{"formula": "D019 V3Sn", "xc": "r²SCAN", "average volume per atom [Å^3/atom]": 15.4, "lab value": "volume = 15.99 Å³/atom (diffraction)"}
{"formula": "monoclinic HfTa2Nb4N7", "sg": "Cm, no. 8", "case": "+1% equibiaxial strain in (001)", "xc": "PBE", "average volume per atom [Å^3/atom]": 11.1}
{"formula": "3R-WS2", "sg": "R3m", "xc": "SevenNet-l3i5+D3(BJ) (machine-learned potential)", "min. optical phonon freq. at Γ (imag. as negative) [cm-1]": 242.9}
{"formula": "cubic YNiO3", "sg": "Pm-3m, no. 221", "case": "at 3 GPa", "xc": "PBE", "average DOS within approximately ±0.2 eV of the Fermi level [states/eV per atom]": 0.220}
{"formula": "trigonal ReSnTe4", "sg": "P3m1, no. 156", "xc": "rev-vdW-DF2", "formation energy per atom [eV/atom]": 0.16}
{"formula": "hexagonal WSeTe", "sg": "P63mc, no. 186", "case": "(0001) in-plane biaxial strain of -2.25%, no out-of-plane cell relaxation", "xc": "LDA", "E_strained − E_unstrained [meV per atom]": 15.90, "mean in-plane stress (negative in compression) [GPa]": -5.489}
{"formula": "orthorhombic Hf3SiO4", "sg": "Imm2, no. 44", "xc": "PBEsol", "average DOS within approximately ±0.2 eV of the Fermi level [states/eV per atom]": 0.370}
{"formula": "trigonal AgCu2Sn", "sg": "P3m1, no. 156", "xc": "PBEsol", "theoretical electronic band gap [eV]": 0.00}
{"formula": "CdHgBr4", "sg": "P-4m2", "xc": "PBE+D3", "reciprocal of the direction-averaged inverse hole effective mass [m0]": 0.832, "Voigt–Reuss–Hill shear modulus [GPa]": 3.71, "E_VRH [GPa]": 10.29, "C11 [GPa]": 33.17, "C12 [GPa]": 5.31}
{"formula": "Mo2S3Se", "case": "sheet, +1% biaxial strain in its plane", "xc": "vdW-DF-cx", "remark": "doubtful", "valence band maximum below the vacuum level [eV]": 6.10}
{"formula": "tetragonal TaHfWC3", "sg": "I4mm, no. 107", "xc": "PET-OMat-S (machine-learned potential)", "C44 [GPa]": 139.3, "ν (Hill average)": 0.250, "polycrystalline longitudinal elastic wave velocity v_l [km/s]": 6.086, "polycrystalline shear wave velocity [km/s]": 3.514, "θ_D from elastic constants [K]": 516.9}
{"formula": "orthorhombic BaPbSn2O6", "sg": "Amm2, no. 38", "case": "-4.5% equibiaxial strain in (100)", "xc": "PET-OMat-S (machine-learned potential)", "E_strained − E_unstrained [meV per atom]": 54.79, "mean in-plane stress (negative in compression) [GPa]": -14.87}
{"formula": "Hf2TiWO8", "sg": "Pmmm", "xc": "PBEsol", "longest O bond length in the first coordination shell [Å]": 2.089}
{"formula": "Y2O3", "sg": "R3m", "xc": "r2SCAN+SOC", "average volume per atom [Å^3/atom]": 15.2, "lab value": "Y2O3 (Ia-3): volume = 14.89 Å³/atom (diffraction)"}
{"formula": "rhombohedral AlSc3O6", "sg": "R3, no. 146", "case": "+3% axial strain along [0001] at fixed cross-section", "xc": "AM05", "theoretical smallest direct gap [eV]": 4.286}
{"formula": "CrSiTe3", "case": "freestanding sheet, under an in-plane biaxial strain of +2%", "xc": "PBE", "conduction band minimum below the vacuum level [eV]": 4.46}
{"formula": "monoclinic ordered In0.25Ga0.75P", "sg": "Cm, no. 8", "xc": "PBEsol", "average volume per atom [Å^3/atom]": 21.4}
{"formula": "La-123 (Ba2LaCu3O7)", "case": "(001) in-plane biaxial strain of +3%, no out-of-plane cell relaxation", "xc": "PBEsol", "mean in-plane stress (negative in compression) [GPa]": 8.430}
{"formula": "trigonal Mo3CrN4", "sg": "P-3m1, no. 164", "xc": "MACE-MPA-0 (machine-learned potential)", "average volume per atom [Å^3/atom]": 9.6}
{"formula": "NiCu3", "sg": "Cmmm", "xc": "PBEsol", "formation energy per atom [eV/atom]": 0.01}
{"formula": "rock-salt KBr", "sg": "Fm-3m, no. 225", "case": "at 2 GPa", "xc": "LDA", "average volume per atom [Å^3/atom]": 29.7, "lab value": "KBr (Fm-3m) at ambient pressure: volume = 35.94 Å³/atom (diffraction)"}
{"formula": "cubic Ni", "sg": "Fm-3m, no. 225", "case": "-1.5% equibiaxial strain in (111)", "xc": "PBE", "average volume per atom [Å^3/atom]": 10.8, "lab value": "unstrained Ni (Fm-3m): volume = 10.94 Å³/atom (diffraction)"}
{"formula": "NiAs-type CoAs", "xc": "WC", "remark": "doubtful: it includes the strain energy of another functional's geometry", "formation energy per atom [eV/atom]": -0.27, "lab value": "CoAs (CoP type, Pnma): formation enthalpy = -13.6 kcal/mol (298 K)"}
{"formula": "cubic CdSeO4", "sg": "F-43m, no. 216", "case": "at 1.5 GPa", "xc": "PBEsol", "m_e* [m0]": 0.35}